| compound | symmetry | system | theory | remark | result | experimental value |
|---|---|---|---|---|---|---|
| NaRbTe | P-62m, hexagonal | - | DFT-HSE06 | - | calculated direct gap E_g,dir 1.668 eV | - |
| Ba3SrGe2S8 | Pm | - | DFT-r2SCAN | - | formation energy from the elements -1.72 eV atom⁻¹ | - |
| Mg4Zn2S4TeSe | Cm, monoclinic | applied [001]–[010] shear of +4.5% | DFT-PBEsol | - | total energy per atom referenced to zero strain 2.340 meV atom⁻¹; stress in shear 0.710 GPa | - |
| ZrTeS4 | P2/m | - | PET-OMat-S+D3(BJ) (machine-learned potential) | - | G_VRH 21.59 GPa; Hill Young's modulus E_H 53.54 GPa; Hill-averaged Poisson ratio 0.240 | - |
| Mg4Te5O3 | R3, rhombohedral | - | rMS-RPBEl | - | atomic volume 20.7 A^3/atom | - |
| Pb5S4Te | I-4m2 | - | DFT-HSE06 | - | electron effective mass m* 0.70 m₀ | - |
| Al4NAs2Sb | I-4, tetragonal | - | DFT-r2SCAN | - | calculated energy gap 0.42 eV | - |
| ordered Hg0.6Zn0.4Te | Imm2, orthorhombic | - | DFT-r2SCAN | - | unit-cell edge length a 4.503 angstrom; b-axis lattice constant 22.53 angstrom; lattice constant c 6.409 angstrom; density ρ 7.000 g/cm³; average nearest-neighbour interatomic distance 2.710 angstrom | - |
| magnesium gallium selenide | I-42m, tetragonal | at the lattice parameters of MgAl2Se4 | LC-ωPBE | - | calculated direct gap E_g,dir 6.794 eV | unstrained MgGa2Se4 (defect chalcopyrite-like, tetragonal, I-4): band gap 2.96 eV (powder, 300 K, UV-Vis-NIR diffuse reflectance) |
| L21 MnCo2Al | - | biaxially strained by +1.6% in the (001) plane | r2SCAN+rVV10 | - | atomic volume 11.4 A^3/atom | - |
| Zn6S2Te3Se | P1 | - | DFT (LDA) | - | atomic volume 23.6 A^3/atom | - |
| Cu2ZnSnS3Se | P1, triclinic | uniaxially strained by +2% along [010], zero transverse strain | PBEsol+D3 | doubtful: the gap is so narrow that the bands may be crossed or inverted | calculated direct gap E_g,dir 0.022 eV | - |
| Ag2Ga2SeSTe2 | C2, monoclinic | biaxially strained by +1% in the (001) plane | evGW0@r2SCAN | - | calculated direct gap E_g,dir 1.374 eV | - |
| Hg2ZnSeTe2 | Imm2 | -3.6% uniaxial strain along [100], other dimensions held | Stillinger-Weber (force field) | without LO-TO splitting | top zone-centre optical mode 305 cm⁻¹ | - |
| ordered In0.8Al0.2Sb | I-4m2, tetragonal | applied [110]–[001] shear of +2.25% | PET-OMat-S+D3(BJ) (machine-learned potential) | without LO-TO splitting | top zone-centre optical mode 303 cm⁻¹ | - |
| Sr2Ca4GeO8 | I4/mmm, tetragonal | - | DFT-r2SCAN | - | atomic volume 14.9 A^3/atom | - |
| silicon(IV) sulfide | P3221, trigonal | - | DFT-HSE06 | - | calculated energy gap 3.55 eV | - |
| CsK2RbAu2P2 | Pm, monoclinic | biaxially strained by +1% in the (001) plane | PET-MAD-S 1.6 (machine-learned potential) | - | atomic volume 31.0 A^3/atom | - |
| 3R-copper indium oxide | - | - | SOGGA | - | lowest optical-branch frequency at the BZ center (negative for an imaginary mode) 124.3 cm⁻¹ | - |
| Sc2HfN | Immm, orthorhombic | - | AM05 | - | electronic density of states near the Fermi level (within about 0.2 eV) 0.817 states/eV per atom; average band velocity magnitude at E_F 2.809 10⁵ m/s | - |
| Y2CrN | R-3m, rhombohedral | biaxially strained by -1.5% in the (0001) plane | DFT-PBEsol | - | total magnetic moment per atom 0.82 μ_B/atom | - |
| CaZrIr2 | P4/mmm, tetragonal | - | SOGGA | - | bulk elastic modulus 134 GPa | - |
| AgNCO | P21/m, monoclinic | uniaxially strained by -4.5% along [100], zero transverse strain | rVV10 | - | calculated direct gap E_g,dir 2.992 eV | - |
| Y2Se2Te | Immm, orthorhombic | at the lattice parameters of Sc2Se2Te | DFT-HSE06 | - | calculated energy gap 1.29 eV | - |